Rh | PBEsol | volume 13.5 Å³ per atom [observed: volume 13.75 Å³/atom (diffraction)]